SrLaCu₂Sb₂ [P3̄m1], lanthanum-site calcium (Ca_La), on 1 of 4 sublattice sites by PET-MAD-S 1.6 (machine-learned potential) => energy of substitution 0.3 eV
HfTa₂Al₂, (100)-oriented film, ~11 Å thick, indexed on the ordered crystal's axes by hybrid DFT (HSE06) => work function Φ 4.1 eV
Co₃PtNi₂, (001)-oriented film, ca. 10 Å thick, outermost cobalt exchanged for copper by hybrid DFT (HSE06) (remark: doubtful: the run may have ended in a false, metastable or unconverged electronic or spin state) => magnetization M 1.0 μB per atom
gamma-MoC [P6̄m2], molybdenum-site lithium (Li_Mo), on 1 of 18 sublattice sites by DFT (PBEsol) => energy of substitution 4.0 eV
BaSrGa4Te8 [C222] by vdW-DF3-opt2 => V/N 34 Å³/atom
B₅P₂AsSb₂ [Imm2], (010) surface, thickness t = 6.8 Å by hybrid DFT (HSE06) => CBM depth below vacuum 4.5 eV
CuV₂F₁₂ [P1̄] by r2SCAN+D3(BJ) => largest atomic spin magnetic moment 0.795 μ_B
W₂MoAl [Ama2], molybdenum-site vanadium, on 1 of 8 sublattice sites by hybrid DFT (HSE06) => electronic DOS in a window of about ±0.4 eV centered on the Fermi energy 0.309 states/eV per atom
RuRh [P-3m1], (0001) surface, 17.1 Å film by MACE-MPA-0 (machine-learned potential) => surface energy 1.9 J/m2
Ag3Zn4Al4 [P-1], (100) surface, 4.7 Å film by hybrid DFT (HSE06) => work function Φ 4.3 eV
Hf₃TaSb₄ [R3] by DFT (PBEsol) => polycrystalline transverse sound velocity 2.362 km/s, Debye characteristic temperature from elastic data 284.4 K
Hf₃Rh₂CuGaAl₂ [Amm2], (010) surface, thickness t = 6.2 Å by r2SCAN+SOC (remark: doubtful: it includes the strain energy of another functional's geometry) => surface energy 2.3 J/m2
Pb6S5Se [P-3m1] by DD-r2SCANH => computed largest gap near EF 0.944 eV, computed gap between the highest occupied and lowest unoccupied levels 0.944 eV
antifluorite Mg₂Ge by r2SCAN+D3(BJ)-ATM => computed largest gap near EF 0.422 eV, computed gap between the highest occupied and lowest unoccupied levels 0.422 eV [experiment: band gap 0.54 eV (antifluorite, 298 K)]
Cd₆S₅Se [P31m] by DFT (r2SCAN) => unit-cell parameter a 7.268 Å, length of lattice vector c 6.825 Å
Zr₂IrP [P2₁/m] by r2SCAN+rVV10 (remark: doubtful: it includes the strain energy of another functional's geometry) => ΔEf -1.2 eV per atom
CoNi₅ [Amm2] by DFT (r2SCAN) => electronic DOS in a window of about ±0.4 eV centered on the Fermi energy 1.258 states/eV per atom, spin polarization near the Fermi level -76.54 %, largest atomic spin magnetic moment 2.035 μ_B
KAgF3 [Pnma] by r2SCAN+rVV10 => V/N 16 Å³/atom [experiment: volume 16.09 Å³/atom (293 K, diffraction)]
RbInSeS [P2/m] by DFT (r2SCAN) => V/N 27 Å³/atom
Ti₂PtAl₃ [Cmmm] by hybrid DFT (HSE06) => electronic DOS in a window of about ±0.2 eV centered on the Fermi energy 0.347 states/eV per atom
In₆N₂PAs₃ [P1], neutral phosphorus on the arsenic site (P_As) (site 2 of 3), 24-atom simulation cell by hybrid DFT (HSE06) => computed gap between the highest occupied and lowest unoccupied levels 0.048 eV
ordered Ta₀.₆Nb₀.₄C [Immm] by r2SCAN+rVV10 => ΔEf -0.7 eV per atom
In₆AlSb₇ [P1] by optB88-vdW => computed gap between the highest occupied and lowest unoccupied levels 0.000 eV
Sn₃Ge₂Si [I4̄m2] by DFT (r2SCAN) => ΔEf 0.1 eV per atom